Computed values

* hexagonal Lu2Mg (P63/mmc), lattice parameters set to Lu2In values: HSE06 hybrid DFT calculated electronic band gap 0.00 eV
* trigonal InGa4AlSb6 (P3m1): DFT (PBEsol) isotropic shear modulus μ (Hill approximation) 26.71 GPa, E_Hill 67.74 GPa, elastic constant C11 87.43 GPa, elastic constant C12 33.72 GPa, elastic constant C13 23.23 GPa, elastic constant C33 102.7 GPa
* orthorhombic Nb4CN3 (Fmm2): r2SCAN+SOC average volume per atom 11.0 Å³/atom
* Hg6S5Se (C2/m): HSE06 hybrid DFT ΔH_f -0.03 eV atom⁻¹
* trigonal InAl2P2Sb (P3m1): r2SCAN meta-GGA ΔH_f -0.39 eV atom⁻¹
* hexagonal W4Cu3 (P6/mmm): PET-MAD-S 1.6 (machine-learned potential) softest optical mode frequency at q = 0 (negative if unstable) -26.07 cm⁻¹
* cubic Al3InSb4 (P-43m): B3PW91 (remark: doubtful: it includes the strain energy of another functional's geometry) formation energy referenced to the F-43m phases of InSb and AlSb 5.910 meV atom⁻¹
* tetragonal BaAuZn2Ga (I4mm): PBEsol+D3 (remark: doubtful: it includes the strain energy of another functional's geometry) ΔH_f -0.40 eV atom⁻¹
* orthorhombic PdPtGeSi (Pmc21): DFT-LDA density of states within about 0.2 eV of the Fermi energy 0.254 states/eV per atom
* orthorhombic Fr2NaGaCl3F3 (Fmm2): r2SCAN+D3(BJ)-ATM average volume per atom 24.2 Å³/atom
* Nb3Sb (Pm-3n): DFT (PBEsol) (remark: without LO-TO splitting) ω_max(Γ) 249 cm⁻¹ [expt.: highest zone-centre phonon 257 cm⁻¹ (single crystal, 283 K, Raman scattering)]
* monoclinic Na2Li2SnO4 (C2/m): r2SCAN+D3(BJ)-ATM calculated electronic band gap 2.81 eV
* tetragonal SrCuIn3 (I4mm): WC density of states within about 0.2 eV of the Fermi energy 0.384 states/eV per atom
* tetragonal Pb2Zn2BiSbF2 (P4mm): r2SCAN meta-GGA density 8.509 g cm⁻³, mean nearest-neighbor separation 2.661 Å, lattice parameter along the a axis 4.247 Å, length of lattice vector c 9.886 Å, avg. NN distance at the Pb site (4 neighbors) 2.566 Å
* Ti6PdIn (Pm-3): rVV10 average volume per atom 17.2 Å³/atom
* cubic HfRuIrAl (F-43m), +2% strain along [111], no Poisson relaxation: r2SCAN meta-GGA (remark: without LO-TO splitting) ω_max(Γ) 281 cm⁻¹
* trigonal W3TaSi2C6 (P3m1): r2SCAN meta-GGA (remark: without LO-TO splitting) ω_max(Γ) 757 cm⁻¹
* AgH4MoNS4 (I-4): DFT-LDA calculated electronic band gap 1.22 eV
* monoclinic ScInAl2N4 (C2/m), (001) in-plane biaxial strain of -1%: TPSSh calculated lowest direct band-gap energy E_dir 2.936 eV
* monoclinic PbSiO4 (P2/c), lattice parameters set to SnSiO4 values: M05 calculated electronic band gap 4.32 eV
* tetragonal Rb2MgCl4 (I4/mmm): LDA+U calculated lowest direct band-gap energy E_dir 4.732 eV
* zinc-blende InP (F-43m): r2SCAN meta-GGA average κ_L at room temperature 77.52 W/m·K, average κ_L at room temperature (isotopically pure) 78.39 W/m·K [expt.: thermal conductivity 70 W/(m K) (cubic)]
* ZrSe2Cl2 (P-1): HLE17 (remark: doubtful) CBM effective mass 3.15 m₀
* trigonal Ti3C2N (P-3m1), lattice parameters set to Zr3C2N values: OFR2 calculated electronic band gap 0.00 eV
* tetragonal AgMn2InTe4 (I-42m), +1.5% equibiaxial strain in (001), other strain components zero: HSE06 hybrid DFT mean nearest-neighbor separation 2.802 Å, min. In–1NN distance 2.825 Å, d_max from In to its first coordination shell 2.825 Å
* Bi4S3O4 (Amm2): HSE06 hybrid DFT (remark: doubtful) hole effective mass m_h* harmonically averaged over directions 0.626 m₀
* tetragonal LaEu3Fe4C4 (I4mm): MACE-MPA-0 (machine-learned potential) (remark: doubtful: it relaxed to a cell whose proportions differ from the given one's by over 8%) softest optical mode frequency at q = 0 (negative if unstable) 55.65 cm⁻¹
* HfTi3N4 (Pmm2): DFT (PBEsol) ΔH_f -1.80 eV atom⁻¹
* tetragonal MoMnFeAl (P4mm): HSE06 hybrid DFT (remark: doubtful: it includes the strain energy of another functional's geometry) ΔH_f 0.52 eV atom⁻¹
* tetragonal Ti4Cr4CN3 (I4mm): r2SCAN+rVV10 average volume per atom 10.4 Å³/atom
* orthorhombic HgZn2S2Se (Imm2): GLLB-SC hole effective mass m_h* harmonically averaged over directions 0.289 m₀
* cubic SrMg4Sc (F-43m), +1.6% strain applied along the [110] axis: WC average volume per atom 26.5 Å³/atom